Calculated properties

We ran r2SCAN, from the Fermi surface on HfTaC<sub>2</sub> (space group R-3m, No. 166) and found that its average plasma frequency is 6.43 eV. We ran the Boltzmann equation for a metal (r2SCAN, scaled by Ziman's formula, with PBEsol's spin-orbit correction) on Hf<sub>2</sub>InP (space group P6<sub>3</sub>/mmc, No. 194) and found that its Ziman resistivity ρ<sub>e</sub>-ph at T = 77 K (r²SCAN plus SOC correction, if any) is 6.12 μΩ cm. When Ga2AlN3 (space group Imm2) is calculated with a calculation of effective masses (r2SCAN on HSE06's structure, without spin-orbit coupling), the abs(E<sub>c</sub>↑ − E<sub>c</sub>↓) is 0.00 eV, the splitting between the lowest and next conduction bands at the conduction band minimum is 3.41 eV, the closest approach in energy of the top valence band to the next lower band around the VBM is 0.00 eV, the hole effective mass in the lightest direction is 0.59 mₑ, the m<sub>h</sub>* along the heaviest direction is 2.28 mₑ and the splitting between the spin-up and spin-down valence band maxima is 0.00 eV. When Ba<sub>3</sub>AlP<sub>3</sub> (space group Cmce, No. 64) is calculated with r²SCAN, the average volume per atom is 30.7 Å3/atom. In the lab, it shows a volume of 30.23 Å³/atom (200 K, diffraction). We ran r²SCAN on Li<sub>2</sub>HfO<sub>3</sub> (space group Cmmm, No. 65) and found that its calculated density is 6.30 g/cm³, its E<sub>hull</sub> (compound itself excluded from the hull) is -20 meV/atom and its atomisation energy per atom is 6.01 eV/atom. When Li2HfO3 (Cc) is measured, the density is 6.54 g/cm³ (directly measured, not X-ray density). When ZrTi2Ge (space group I-4) is calculated with r²SCAN, the largest local moment is 0.47 Bohr magnetons, the saturation magnetic polarisation J<sub>s</sub> is 0.00 T and the Fermi-level spin polarization magnitude is 0.00 %. When the (20-1) face of W<sub>3</sub>Al<sub>2</sub>Si<sub>4</sub> (space group C2, No. 5) is calculated with r²SCAN, the surface energy is 2.25 J m⁻². We ran r²SCAN on the (01-15) surface of Mo4Ru (space group R-3m) and found that its surface energy is 2.82 J m⁻². When ThNF (space group R-3m, No. 166) is calculated with r2SCAN+rVV10, the calculated density is 9.43 g/cm³, the E<sub>hull</sub> (compound itself excluded from the hull) is -117 meV/atom and the atomisation energy per atom is 7.19 eV/atom. When Cs<sub>2</sub>NaNbSe<sub>4</sub> (space group Fddd, No. 70) is calculated with r2SCAN+rVV10 with independent particles and HSE06's gap, at 589 nm, the refractive-index anisotropy Δn at 589 nm (when below the direct energy gap) is 0.017 and the refractive index at 589 nm (for photon energies below the direct gap) is 2.25. We ran r2SCAN+U on Na4NiSb2O8 (space group P21/c) and found that its average volume per atom is 15.9 Å3/atom. When OsIr<sub>3</sub> (space group Pm-3m, No. 221) is calculated with r²SCAN, the calculated density is 22.52 g/cm³, the E<sub>hull</sub> (compound itself excluded from the hull) is 45 meV/atom, the atomisation energy per atom is 7.30 eV/atom and the Fermi-level density of states is 0.80 per eV per atom. When the (112) face of La<sub>2</sub>Ni<sub>4</sub>ZnSi<sub>3</sub> (space group P-4m2, No. 115) (spin-unpolarized) is calculated with r²SCAN, the work function Φ is 3.50 eV. We ran r²SCAN on BaSr2MgSi2O8 (space group P-3m1) and found that its average volume per atom is 13.1 Å3/atom. When ZrCu5 (space group F-43m) is calculated with r²SCAN, the calculated density is 8.55 g/cm³, the E<sub>hull</sub> (compound itself excluded from the hull) is 1 meV/atom, the atomisation energy per atom is 4.33 eV/atom and the Fermi-level density of states is 0.63 per eV per atom. We ran r²SCAN on RaSr<sub>2</sub>MgSi<sub>2</sub>O<sub>8</sub> (space group P-3m1, No. 164) and found that its proportion of the positive part of the thermal expansion coefficient α at 300 K cancelled by phonons with Grüneisen parameter γ < 0, from the r2SCAN functional is 0.00 %, its mean linear thermal expansion coefficient at 300 K within the full quasi-harmonic approximation (r2SCAN) is 13.4 ×10⁻⁶ K⁻¹ and its thermal expansion mismatch (r2SCAN mean α<sub>L</sub> over 300–1000 K vs. 5 × 10⁻⁶/K) is 8.72 ×10⁻⁶ K⁻¹. When PdZn<sub>3</sub> (space group I4/mmm, No. 139) is calculated with r²SCAN, the bandwidth of hyperbolic dispersion is 0.00 eV, the C*<sub>ab</sub> is 4, the lightness in CIE L*a*b* colour space is 82, the CIELAB red–green component is -1, the b* component in CIE L*a*b* color space is 4 and the minimum plasma energy over polarizations is 5.45 eV. We ran HSE on Gd3InO6 (space group R-3) (temperature: 300) (remark: without scattering by spins) and found that its BTE-calculated κ<sub>latt</sub> in the direction of easiest heat flow at 300 K (DFT-HSE06) is 10.58 W m⁻¹ K⁻¹, its direction-averaged LTC in the isotopically pure limit at 300 K (phonon BTE at the HSE06 level) is 10.24 W m⁻¹ K⁻¹, its κ<sub>L</sub> along a at 300 K (HSE06, BTE) is 10.58 W m⁻¹ K⁻¹, its κ<sub>lat</sub> along the b axis at 300 K from the phonon Boltzmann equation in HSE06 is 10.58 W m⁻¹ K⁻¹ and its lattice thermal conductivity along the c axis at 300 K (BTE, HSE06) is 9.40 W m⁻¹ K⁻¹. We ran r²SCAN on LaTe<sub>3</sub> (space group Cmcm, No. 63) and found that its calculated density is 6.50 g/cm³, its E<sub>hull</sub> (compound itself excluded from the hull) is -13 meV/atom, its atomisation energy per atom is 3.92 eV/atom and its Fermi-level density of states is 0.20 per eV per atom. Experimentally, LaTe3 (Cmcm) has a density of 6.88 g/cm³ (orthorhombic (pseudotetragonal)). When Na<sub>2</sub>AgP (space group Cmcm, No. 63) is calculated with r2SCAN+rVV10, the shear modulus is 21 GPa and the Young's modulus of elasticity is 52 GPa. When Au2GeO3 (space group Cmc21) is calculated with r²SCAN, the bulk modulus K is 40 GPa. We ran r²SCAN on Ce<sub>6</sub>PaO<sub>12</sub> (space group R-3, No. 148) and found that its calculated density is 6.95 g/cm³, its E<sub>hull</sub> (compound itself excluded from the hull) is -28 meV/atom, its atomisation energy per atom is 7.20 eV/atom and its Fermi-level density of states is 0.94 per eV per atom. We ran r²SCAN on Sr<sub>5</sub>Nb<sub>4</sub>O<sub>15</sub> (space group P-3c1, No. 165) and found that its calculated density is 5.45 g/cm³, its E<sub>hull</sub> (compound itself excluded from the hull) is -20 meV/atom and its atomisation energy per atom is 6.44 eV/atom. Measurements on Sr5Nb4O15 (phase not stated) find a density of 5.49 g/cm³ (from XRD lattice parameters). We ran r2SCAN+rVV10 on Y<sub>4</sub>P<sub>3</sub>S (space group I4/mmm, No. 139) and found that its width of the transparency window above the lowest plasmon is 0.28 eV, its bandwidth of hyperbolic dispersion is 0.00 eV, its C*<sub>ab</sub> is 4, its lightness in CIE L*a*b* colour space is 61, its CIELAB red–green component is -2 and its b* component in CIE L*a*b* color space is -3.